Simulation summary

Within PBE+U, orthorhombic NaFeHfO4 (Pmc2_1) is found to have an E_f of -2.73 eV atom⁻¹.
spinel CdCr2Se4 (Fd-3m) (-2% strain applied along the [111] axis) was studied in PBE, where its magnetic moment per atom equals 0.86 Bohr magnetons per atom. As measured, CdCr2Se4 (Fd-3m) has a net moment of 0.857 μB/atom (at a low temperature, by SQUID magnetometry, on a polycrystal).
open-framework Si (Si24) (-1.5% biaxial strain parallel to (100)) was studied in r2SCAN+rVV10, where its hole eff. mass (directional harmonic avg.) equals 0.295 m₀, its strain energy Es equals 6.331 meV atom⁻¹ and its mean in-plane stress (negative in compression) equals -3.216 GPa. When unstrained Si (phase not stated) is measured, the hole mass is 0.16 m_e (smallest effective mass).
rhombohedral ReAg2Cl6 (R-3) was studied in HSE06@PBE, where its calculated energy gap equals 2.29 eV.
Hf2ZrTiO8 (C222) (+1.5% biaxial strain in the (001) plane) was studied in r2SCAN (remark: without LO-TO splitting), where its highest-frequency Γ mode without LO–TO splitting equals 827 cm-1.
Within PBEsol, orthorhombic Ga2HfZrP4F2 (Imm2) (at a pressure of 2 GPa) is found to have a mean atomic volume of 18.4 A^3/atom.
cubic EuAu2Sn (Fm-3m) (+1.2% biaxial strain parallel to (110)) was studied in MACE-MPA-0 (machine-learned potential), where its strain energy Es equals 1.298 meV atom⁻¹ and its mean in-plane stress (negative in compression) equals 0.717 GPa.
Within GFN1-xTB (tight binding), Mo4S5Se3 (Cm) (-1.2% biaxial strain in the (100) plane) (remark: doubtful: it relaxed to a cell whose proportions differ from the given one's by over 8%) is found to have a mean atomic volume of 18.3 A^3/atom.
Within r2SCAN, trigonal ordered Sn0.625Si0.375 (P3m1) is found to have a mean atomic volume of 29.1 A^3/atom.
CoRuNi (P3m1) was studied in revPBE (remark: doubtful), where its calculated energy gap equals 0.00 eV.
Within r2SCAN+rVV10, cubic Mo (Im-3m) is found to have a B0 of 277 GPa. Measurements on Mo (Im-3m) find a bulk modulus of 261 GPa (fiber).
Within PBE+D3(BJ), hexagonal BiTaTe4 (P-6m2) is found to have an E_f of -0.09 eV atom⁻¹.